Computed values

## Hf20InC16Sb8 in P-3m1
r2SCAN+rVV10 results
mean atomic volume: 17 Å3/atom

## K3NaZn12O14 in Pm
r2SCAN+rVV10 results
mean atomic volume: 13 Å3/atom

## SnF3 in R-3
r²SCAN results
mean atomic volume: 17 Å3/atom

## CdBa2As2 in No. 62
r²SCAN results
mean atomic volume: 33 Å3/atom
measured: CdBa2As2 (Cmc21): volume = 32.18 Å³/atom (150 K, diffraction)

## Cd4Pd5Mn in No. 10
r²SCAN results
mean atomic volume: 17 Å3/atom

## YKSiS4 in No. 4
r²SCAN results
mean atomic volume: 25 Å3/atom

## ZnIrMg in No. 74
r²SCAN results
mean atomic volume: 16 Å3/atom

## Ti4Au2N3 in No. 164
r²SCAN results
mean atomic volume: 12 Å3/atom

## Ni4VW3O16 in P1
r²SCAN results
mean atomic volume: 10 Å3/atom

## Ti3CoNi2Pt6 in P4/mmm
r²SCAN results
mean atomic volume: 14 Å3/atom

## Sn5CdHg6Cu11BTe24 in No. 1
HSEsol results
mean atomic volume: 29 Å3/atom

## BiSbSe3 in No. 14
r2SCAN+D4 results
mean atomic volume: 29 Å3/atom